Within HSE06 hybrid DFT, a 2D sheet of GeSb2STe3 in R3m (1 layer) is found to have a calculated smallest direct gap of 0.477 eV.
Within DFT (PBE), zinc-blende Si0.5Ge0.5(110) (7.9 Å film, hydrogen-capped) is found to have a calculated smallest direct gap of 1.368 eV.
HfSiC2(11-20) in P6_3mc (5.0 Å film) was studied in HSE06@PBE, where its calculated smallest direct gap equals 0.916 eV.
AlGaS3 in C2/m was studied in HSE06@PBE, where its calculated smallest direct gap equals 1.844 eV.
InGaAl2N4 in P3m1 was studied in AM05, where its calculated smallest direct gap equals 1.120 eV.
Within PBE+D3(BJ), a 2D sheet of 4H-SnS2 in P6_3mc (5 layers) is found to have a calculated smallest direct gap of 1.515 eV. In experiments on bulk SnS2 (P-3m1), the smallest direct gap is 2.88 eV (optical measurement).
A 2D sheet of ordered WTe1.5S0.5 in Cm (1 layer) was studied in rev-vdW-DF2, where its calculated smallest direct gap equals 1.146 eV.
GaP(110) (13.6 Å film) was studied in HSE06@PBE, where its calculated smallest direct gap equals 2.442 eV. As measured, bulk GaP (F-43m) has a smallest direct gap of 2.77 eV (E0 transition).
15R-ZnS(11-20) in R3m (7.6 Å film) was studied in DFT (PBEsol), where its calculated smallest direct gap equals 2.614 eV. Measurements on bulk ZnS (sphalerite, F-43m) find a band gap of 3.6 eV.
Within HSE06@PBE, ordered GaP0.5As0.5(11-20) in P3m1 (5.9 Å film) is found to have a calculated smallest direct gap of 2.107 eV. In the lab, GaP0.5As0.5 (alloy, F-43m) shows a smallest direct gap of 2.04 eV (polycrystal, 1e+17 carriers per cm³, 300 K, electroreflectance).
trirutile Ta2MgO6(100) (9.5 Å film) was studied in DFT (PBEsol), where its calculated smallest direct gap equals 3.268 eV. In experiments on bulk Ta2MgO6 (P42/mnm), the band gap is 4.28 eV (absorption edge in optical transmission).
Within PBE0@PBE, AgAuI2(11-20) in R3m (6.8 Å film) (remark: doubtful: the cells may differ in a second way, such as a distortion that only some of them made, so their differences needn't come from the stated change) is found to have a calculated smallest direct gap of 3.241 eV.
Within PBE0@PBE, zircon-type ZrSiO4(110) (4.7 Å film) is found to have a calculated smallest direct gap of 6.671 eV.
A 2D sheet of Mg2CaI6 in C2/m (2 layers) was studied in PBE+D3, where its calculated smallest direct gap equals 3.606 eV.
A 2D sheet of MoSSe in Cm (2 layers) was studied in HSE06@PBE, where its calculated smallest direct gap equals 1.724 eV.
Within HSE06@PBE, Ba3P4(010) in Fdd2 (4.6 Å film) is found to have a calculated smallest direct gap of 1.784 eV.
The (001) facet of stishovite (SiO2) (12.1 Å film) was studied in HSE06@PBE, where its calculated smallest direct gap equals 4.405 eV. Experiment gives bulk SiO2 (P42/mnm) an optical gap of 8.75 eV (single crystal, 290 K, optical absorption threshold).
Within HSE06@PBE, a (010) film of InGaN2 (about 12 Å thick (on the ordered crystal's own axes)) is found to have a calculated smallest direct gap of 1.428 eV.
SnHfO4(110) in I4_1md (9.6 Å film) was studied in r2SCAN meta-GGA, where its calculated smallest direct gap equals 3.028 eV.
Within HSEsol, a sheet of WMoSe4 in Pmma (2 layers) is found to have a calculated smallest direct gap of 1.877 eV. Experimentally, bulk WMoSe4 (alloy, P63/mmc) has a smallest direct gap of 1.56 eV (optical absorption at room temperature).
2H-GaAs(10-10) (10.3 Å film) was studied in HSE06@PBE, where its calculated smallest direct gap equals 1.742 eV. Measurements on bulk GaAs (F-43m) find a band gap of 1.43 eV (bulk).
Within HSE06 hybrid DFT, rock-salt CsBr in Fm-3m is found to have a calculated smallest direct gap of 5.495 eV. As measured, CsBr (Pm-3m) has a band gap of 7.5 eV (mean value).
Within DFT (PBEsol), vacancy-ordered double perovskite SnRb2Br6 is found to have a calculated smallest direct gap of 1.126 eV.
Within DFT-LDA, the (11-20) surface of Zn2SeTe in P3m1 (6.1 Å film) is found to have a calculated smallest direct gap of 2.107 eV. In the lab, bulk ZnSe0.5Te0.5 (alloy, F-43m) shows a band gap of 2.12 eV.
ordered CdS0.6Se0.4 in R3m was studied in DFT (PBEsol), where its calculated smallest direct gap equals 0.585 eV.
AlGaInP3 in P3m1 was studied in DFT (PBEsol), where its calculated smallest direct gap equals 1.057 eV.
Within r2SCAN meta-GGA, ordered Sr0.5Ba0.5H2(101) in P4/mmm (14.1 Å film) is found to have a calculated smallest direct gap of 1.815 eV.
ZnCd2S3(100) in C2 (6.0 Å film) was studied in r2SCAN meta-GGA, where its calculated smallest direct gap equals 2.353 eV.
InAl3N4 in P3m1 was studied in HSE06@PBE, where its calculated smallest direct gap equals 2.571 eV.
The (001) surface of rock-salt LiBr in Fm-3m (13.5 Å film) was studied in HSE06@PBE, where its calculated smallest direct gap equals 6.099 eV. Measurements on bulk LiBr (Fm-3m) find a band gap of 7.9 eV.
fergusonite NbYO4(110) in C2/c (9.5 Å film) was studied in HSE06@PBE, where its calculated smallest direct gap equals 5.423 eV. As measured, NbYO4 (C2/c) has an optical gap of 4.4 eV (at an unstated temperature, from Tauc plots of transmittance, on a single crystal).
Within HSE06@PBE, perovskite MgGeO3 in Pnma is found to have a calculated smallest direct gap of 4.824 eV. In the lab, MgGeO3 (Pbca) shows an optical gap of 5.68 eV (polycrystal, 295 K, diffuse reflectance).